First-principles data

full-Heusler InNi₂Ti by rev-vdW-DF2 → volume per atom 14.1 A^3/atom
Zr2GeSiO8 (space group P-4m2), -1.5% biaxial strain in the (100) plane by LDA → volume per atom 23.9 A^3/atom
SrCN2 (space group R-3m) by AM05 → lowest optical phonon frequency at Γ (imaginary shown as negative) -629.2 cm⁻¹
chalcopyrite ZnGeAs2 (space group I-42d), -1.5% biaxial strain in the (110) plane, other dimensions held by GGA-PBEsol → average nearest-neighbour interatomic distance 2.411 Å, shortest As–X distance (X in the first shell) 2.409 Å, distance from arsenic to the furthest atom in its first coordination sphere 2.428 Å
orthorhombic AsSI (space group Pnma), (001) biaxial strain, ε = +1% by PET-OMat-S+D3(BJ) (machine-learned potential) → volume per atom 26.9 A^3/atom
tetragonal SnRuSr₂O₆ (space group P4/mmm) by GGA-PBEsol → DOS within ~0.2 eV of E_F 0.412 states/eV per atom, maximum spin magnetic moment on a single atom 0.000 μ_B
fcc Ni, alternating spin-up and spin-down (001) planes by GGA-PBEsol → maximum spin magnetic moment on a single atom 0.000 μ_B, total energy minus that of the run with ferromagnetic starting moments 52.31 meV per Ni atom; vs experiment: Ni (Fm-3m): ordered moment = 0.62 μB (for Ni, neutron scattering)
monoclinic NiPt₅Co₁₀ (space group Pm) by GGA-PBEsol → average distance from the Pt site to its 12 nearest neighbors 2.606 Å
tetragonal InCr₂LiF₈ (space group I422) by LDA+U → calculated bandgap energy 1.55 eV
tetragonal Ni₆PtMn (space group P4/mmm), +2% uniaxial strain parallel to [110] by GGA-PBEsol → mean strain normal to the load axis -0.600 %
Hf2Zr3O10 (space group I4/mmm) by r²SCAN → calculated bandgap energy 3.87 eV
cubic NbTa (space group Pm-3m), constrained to the TaW lattice by GGA-PBEsol → average nearest-neighbour interatomic distance 2.779 Å, average distance from the Nb site to its 8 nearest neighbors 2.779 Å
LuAgNF (space group R3m) by PBE+D3(BJ) → average electron effective mass 0.44 m_e
monoclinic NiTiSi₄ (space group P2/c), at 10 GPa by MACE-MPA-0 (machine-learned potential) → volume per atom 12.2 A^3/atom
monoclinic Al₇Co (space group P2/m), (001) biaxial strain, ε = +1.5% by EAM (force field) → volume per atom 16.3 A^3/atom
MgTiO3 (space group C2/m), +1.5% biaxial strain in the (001) plane by MACE-MPA-0+D3(BJ) (machine-learned potential) → volume per atom 10.8 A^3/atom; vs experiment: unstrained MgTiO3 (R-3): volume = 10.25 Å³/atom (diffraction)